[DFT-PBE] ZrSi2N4 in P2_1/m (remark: doubtful: it includes the strain energy of another functional's geometry): heat of formation = -1.09 eV per atom
[PBE+U] cesium cobalt thallium fluoride (CsCoTlF6) in Imma: heat of formation = -2.46 eV per atom
[PBE+U] BaMn2As2O8 in R-3: heat of formation = -2.21 eV per atom
[MACE-MPA-0 (machine-learned potential)] ordered CoPtSi0.5Ge0.5 in P-6m2: heat of formation = -0.25 eV per atom
[MS2] magnesium aluminum arsenide (Mg10AlAs) in Amm2 (remark: doubtful: it includes the strain energy of another functional's geometry): heat of formation = -0.03 eV per atom
[AM05] InAlAsSb in Pmm2: heat of formation = -0.18 eV per atom
[PBE+U] calcium iron nickel oxide (Ca2FeNiO5) in Ima2: heat of formation = -2.24 eV per atom
[r2SCAN+rVV10] ordered Ge0.2Si0.8C in R3m (remark: doubtful: it includes the strain energy of another functional's geometry): heat of formation = 0.55 eV per atom
[DFT-PBEsol] BiSb3Se6, sheet (remark: doubtful: it includes the strain energy of another functional's geometry): heat of formation = -0.26 eV per atom
[r2SCAN+D3(BJ)-ATM] ordered W0.5Mo0.5O2 in P-6m2: heat of formation = -2.05 eV per atom
[MS2] tungsten vanadium silicide (W3VSi8) in P2/m (remark: doubtful: it includes the strain energy of another functional's geometry): heat of formation = -0.23 eV per atom
[DFT (LDA)] SbVS4 in P-6m2 (remark: doubtful: it includes the strain energy of another functional's geometry): heat of formation = -0.43 eV per atom
[MACE-MPA-0 (machine-learned potential)] MgZn3O4 in P4/mmm: heat of formation = -1.78 eV per atom
[DFT-r2SCAN] AlAgSTe in Pmm2: heat of formation = -0.38 eV per atom
[DFT-PBEsol] Li4NBr in P-43m: heat of formation = -0.56 eV per atom
[optB88-vdW] hafnium niobium nitride (HfNb2N3) in P-3m1 (remark: doubtful: it includes the strain energy of another functional's geometry): heat of formation = -1.62 eV per atom
[DFT-PBEsol] tantalum vanadium sulfide (TaVS5) in P2/m: heat of formation = -0.64 eV per atom
[MACE-MPA-0 (machine-learned potential)] HfNbC2 in R-3m: heat of formation = -0.82 eV per atom
[DFT-PBEsol] cesium titanium tin iodide (Cs4TiSnI12) in R-3m (remark: doubtful: it includes the strain energy of another functional's geometry): heat of formation = -1.24 eV per atom
[SCAN] ScBN2 in P3m1: heat of formation = -0.84 eV per atom
[DFT-PBEsol] tin carbide (SnC) in P6_3mc: heat of formation = 0.75 eV per atom
[PET-OMat-S (machine-learned potential)] β-SrSi2 in I41/amd: heat of formation = -0.37 eV per atom [observed: formation enthalpy -120.9 kJ/mol, or -0.4177 eV/atom (298 K, Knudsen effusion mass spectrometry and weight loss)]
[DFT-PBE] niobium sulfide (NbS2), sheet: heat of formation = -1.06 eV per atom
[PBE+D3(BJ)] MoSSe in P-6m2: heat of formation = -0.84 eV per atom
[rVV10] AlB2N3 in Amm2: heat of formation = -1.00 eV per atom
[DFT-PBEsol] chromium aluminum boride (Cr2AlB2) in Cmmm: heat of formation = -0.51 eV per atom
[PET-OMAD-S (machine-learned potential)] AlB2As3 in P3m1 (remark: doubtful: it includes the strain energy of another functional's geometry): heat of formation = 0.28 eV per atom
[DFT-PBE] calcium lead zirconium oxide (CaPbZr2O6) in P4/mmm: heat of formation = -2.77 eV per atom
[DFT-PBEsol] zirconium tantalum nitride (ZrTa2N3) in P-3m1: heat of formation = -1.41 eV per atom
[DFT-PBE] strontium lanthanum niobium oxide (Sr2LaNbO6) in P4/mmm: heat of formation = -2.68 eV per atom
[DFT-r2SCAN] cobalt nickel germanide (CoNiGe4) in P4/nmm (remark: doubtful: it includes the strain energy of another functional's geometry): heat of formation = -0.08 eV per atom
[PET-OMAD-S (machine-learned potential)] Sr5Bi3 intermetallic in P6_3/mcm: heat of formation = -0.92 eV per atom